Simulation summary

Compound, Space group, System, Functional, Remark, Result, expt.
tetragonal PtAgIrAu3, P4mm, -, DFT (LDA), -, atomic volume 16 A^3/atom, -
orthorhombic In2GaP2As, Imm2, -, DFT (PBEsol), -, atomic volume 24 A^3/atom, -
TiGeO4, Pmn21, "(100) surface, 7.3 Å film", LDA+U, doubtful: it includes the strain energy of another functional's geometry, E_surf 2.4 J/m^2, -
tetragonal ZrTi4N5, I4/m, -, PET-OMat-S (machine-learned potential), -, K0 256 GPa, -
tetragonal Bi2Cl5F, I4/mmm, -, DFT (PBEsol), -, formation energy -1.2 eV/atom, -
Ga6Te5S, -, two-dimensional structure, PBE+D3, doubtful, ionisation energy 5.5 eV, -
orthorhombic In2O2ClBr, Pmm2, "two-dimensional structure, layer count 1", HSE06@PBE, -, calculated lowest direct band-gap energy E_dir 3.515 eV, -
B20 MnSi, P213, "(001) surface, 9.0 Å film", DFT (PBEsol), -, net spin moment 0.8 μB per atom, -
monoclinic InGaAlBN4, Pm, -, DFT (LDA), doubtful: it includes the strain energy of another functional's geometry, formation energy -0.8 eV/atom, -
(110)-oriented CaF2-type platinum dialuminide surface, -, thickness t = 8.4 Å, DFT (PBEsol), -, calculated electronic band gap 0.0 eV, "bulk PtAl2 (Fm-3m): band gap = 0 eV (a metal, no gap)"
thortveitite-type lutetium disilicate, -, -, DFT (PBE), -, a-axis length 6.817 Å; unit-cell edge length b 8.944 Å; unit cell dimension c 4.780 Å; crystallographic density Dx 6.039 g/cc; mean nearest-neighbour distance 1.749 Å; cell angle beta (conventional cell) 102.2 deg, "a = 6.762, b = 8.835, c = 4.711 Å (293 K, X-ray diffraction, on the paper's own axes), density = 6.23 g/cm³ (thortveitite type, monoclinic)"
hexagonal In2GaN3, P63mc, "C(N) center (next to 1 Ga and 3 In), 16.7% C doping", DFT (PBEsol), -, a-axis length 3.405 Å; unit cell dimension c 17.06 Å; average distance from the dopant site to its 4 nearest neighbors 2.134 Å; volume change per atom 1.165 %, -
monoclinic W3MoSe4Te4, Pm, -, PBE+D3(BJ), -, average bond length from Te to its 3 closest atoms 2.712 Å, -
(10-10)-oriented hexagonal Li5Mg surface, P-62m, thickness t = 4.6 Å, RPBE, -, E_vac − EF 2.4 eV, -
orthorhombic NiSi (nickel monosilicide), Pmmn, -, DFT (LDA), -, density of states N(E) averaged over approximately EF ± 0.2 eV 0.279 states/eV per atom; average electron speed at the Fermi level 5.861 10⁵ m/s, -
tetragonal Pt2CuAl, P4/mmm, "Ga(Al) center, 1 out of 8", DFT (r2SCAN), -, density of states N(E) averaged over approximately EF ± 0.4 eV 0.208 states/eV per atom, -
rhombohedral PbTiBr6, R3, "two-dimensional structure, layer count 1", PBE+D3(BJ), -, CBM depth below vacuum 5.3 eV, -
Hf2NbMo3N6, P-62m, -, PET-OMat-S (machine-learned potential), -, formation energy -0.9 eV/atom, -
WSiC2, P63mc, "(11-20) surface, 4.6 Å film", r²SCAN+SOC, -, density of states N(E) averaged over approximately EF ± 0.2 eV 0.229 states/eV per atom, -
monoclinic HfZrSe3Te, Pm, "In(Zr) center, 1 out of 4", SevenNet-l3i5 (machine-learned potential), doubtful: it includes the strain energy of another functional's geometry, substitutional energy 2.7 eV, -
(100)-oriented monoclinic PtPdSi surface, C2/m, thickness t = 6.5 Å, optB88-vdW, doubtful: it includes the strain energy of another functional's geometry, E_surf 1.4 J/m^2, -
tetragonal AgHgLi6, P4/mmm, -, PW91, -, atomic volume 17 A^3/atom, -
Ru2GeSi, P21, "(001) surface, 9.5 Å film", DFT (PBEsol), -, mean nearest-neighbour distance 2.394 Å; height difference between the highest and lowest nuclei in the film 8.600 Å; shortest interatomic distance 2.315 Å, -
cubic CuAg3I4, P-43m, -, DFT (PBEsol), doubtful, ε∞ (isotropic average) 5.924; orientationally averaged refractive index in the long-wavelength limit 2.434, -
trigonal Ga4TeSe2S, P3m1, "Br(S) center, 1 out of 4", PBE+D3(BJ), -, a-axis length 3.850 Å; unit cell dimension c 15.91 Å; average distance from the dopant site to its 3 nearest neighbors 2.721 Å; volume change per atom 1.520 %, -
YSc2InAlN5, Imm2, -, DFT (LDA), doubtful: it includes the strain energy of another functional's geometry, formation energy -1.8 eV/atom, -
PbFCl-type calcium hydride bromide, -, "two-dimensional structure, layer count 1", DFT (PBE), -, calculated electronic band gap 4.2 eV, -
tetragonal Mg3MnTe4, P-4m2, "neutral Mg(i) center, 32-atom cell, chemical potentials of the pure elements", PET-OMat-S (machine-learned potential), -, ΔEf 0.3 eV, -
trigonal InGaSe2, P3m1, "Fe(Ga) center (site 1 of 2), 1 out of 8", r²SCAN0, -, calculated widest gap in the density of states around EF 1.420 eV; calculated occupied-unoccupied gap 1.420 eV; net spin magnetic moment per cell 5 μ_B; highest spin moment of any atom 3.801 μ_B, -
B6P, R-3m, "(10-11) surface, 9.5 Å film", DFT (PBE), -, ionisation energy 5.8 eV, -
monoclinic SrHfZn3CdSb4, Pm, -, DFT (PBEsol), -, atomic volume 24 A^3/atom, -
Ta2VC3, Immm, "(001) surface, 4.6 Å film", DFT (PBEsol), -, E_vac − EF 4.3 eV, -